Q: What does PBEsol give for YSc2In3N6 in P3m1 (+1% biaxial strain in the (0001) plane)?
A: The electron effective mass is 0.52 m0.

Q: What does PBEsol give for ordered Ge0.4Si0.6 in C2/m, no. 12 (remark: doubtful)?
A: The electron effective mass is 0.26 m0.

Q: What does PBEsol give for In3Al2P2As3 in R3m, no. 160 (lattice fixed to that of In3Ga2P2As3)?
A: The electron effective mass is 0.06 m0.

Q: What does PBEsol give for ordered Hf0.75Zr0.25S2 in I-42m, no. 121?
A: The electron effective mass is 0.22 m0.

Task: estimate the PBE result for MgCd2HgSe4 in Pmm2, no. 25 (-1.5% [010] uniaxial strain).
Answer: electron effective mass 0.06 m0

Q: What does mBJ give for InAlO3 in I4/mcm, no. 140?
A: The electron effective mass is 0.31 m0.

Task: estimate the PBE result for CaZrO2S in P4/mmm, no. 123.
Answer: electron effective mass 0.46 m0

Q: What does PBE give for InGaO3 in Cm, no. 8 (biaxially strained by +3% in the (100) plane, cell otherwise fixed)?
A: The electron effective mass is 0.14 m0.

Task: estimate the PBE result for MgCd3O4 in P-43m.
Answer: electron effective mass 0.11 m0

Q: What does optB88-vdW give for HfSnTe4 in I-4 (-1.2% biaxial strain in the (001) plane) (remark: doubtful: the gap is so narrow that the bands may be inverted)?
A: The electron effective mass is 0.60 m0.

Q: What does PBE+D3(BJ) give for NaAlTe2 in I4/mcm, no. 140 (under an applied pressure of 1 GPa)?
A: The electron effective mass is 0.27 m0.

Q: What does PBE+D3(BJ) give for ordered Ge0.25Si0.75O2 in C2, no. 5 (biaxial ε∥ = +1%, (001) plane)?
A: The electron effective mass is 0.61 m0.

Task: estimate the PBEsol result for cubic double perovskite Ba2YNbO6 (biaxial ε∥ = -0.75%, (001) plane) (remark: doubtful).
Answer: electron effective mass 0.65 m0

Q: What does r²SCAN+D3(BJ) give for SnGeO3 in C2/m (-0.75% biaxial strain in the (001) plane) (remark: doubtful)?
A: The electron effective mass is 0.33 m0.

Q: What does r²SCAN+D4 give for Mg2CdZn3O6 in P3m1, no. 156 (biaxial ε∥ = +2.4%, (11-20) plane)?
A: The electron effective mass is 0.27 m0.

Q: What does LDA give for vacancy-ordered double perovskite Cs2PdCl6 in Fm-3m, no. 225?
A: The electron effective mass is 1.02 m0.

Q: What does r2SCAN give for Pb3ZrTi2O9 in P4mm, no. 99?
A: The electron effective mass is 1.03 m0.

Task: estimate the PBEsol result for Ga4Al4P7As in P3m1 (-0.5% uniaxial strain along [0001]).
Answer: electron effective mass 0.32 m0

Task: estimate the LDA result for SrCaTi2O6 in P4mm (+1.2% biaxial strain in the (001) plane) (remark: doubtful).
Answer: electron effective mass 0.57 m0

Q: What does r2SCAN give for ScNbO4 in Cmmm (+2.25% shear strain between [001] and [100])?
A: The electron effective mass is 0.87 m0.

Task: estimate the r2SCAN result for ordered ZnS0.5Se0.5 in P3m1, no. 156 (biaxially strained by +1% in the (0001) plane, cell otherwise fixed).
Answer: electron effective mass 0.17 m0

Q: What does PBEsol give for H2CdGeO4 in Pm, no. 6 (biaxial ε∥ = -0.5%, (001) plane)?
A: The electron effective mass is 0.26 m0.

Q: What does PBE give for B2AlP2Sb in P3m1?
A: The electron effective mass is 0.37 m0.

Q: What does GLLB-SC give for perovskite BaSnO3?
A: The electron effective mass is 0.23 m0.
In the lab, BaSnO3 (cubic perovskite, Pm-3m) shows an electron mass of 0.19 m_e (doped, film, 300 K, FTIR free carrier absorption with Hall carrier concentration).

Task: estimate the PBE result for K6TaNbSe8 in R3.
Answer: electron effective mass 1.15 m0

Task: estimate the GLLB-SC result for vacancy-ordered double perovskite Cs2TeCl6 (biaxial ε∥ = -1%, (001) plane).
Answer: electron effective mass 0.79 m0

Q: What does PBEsol give for ordered Si0.5Ge2.5N4 in Cc, no. 9 (biaxial ε∥ = -0.8%, (001) plane)?
A: The electron effective mass is 0.30 m0.

Task: estimate the rev-vdW-DF2 result for Ga2AlBN4 in P-6m2, no. 187.
Answer: electron effective mass 0.32 m0

Q: What does PBE+D4 give for Na4SrS2F2 in P4/mmm, no. 123?
A: The electron effective mass is 0.52 m0.

Task: estimate the AM05 result for Sr3ReH7 in P63/mmc, no. 194 (+3% [0001] uniaxial strain).
Answer: electron effective mass 0.97 m0

Task: estimate the PBE result for GeSi5 in Cmc21, no. 36.
Answer: electron effective mass 0.25 m0

Q: What does PBE give for RbLiBi2O4 in C2?
A: The electron effective mass is 0.65 m0.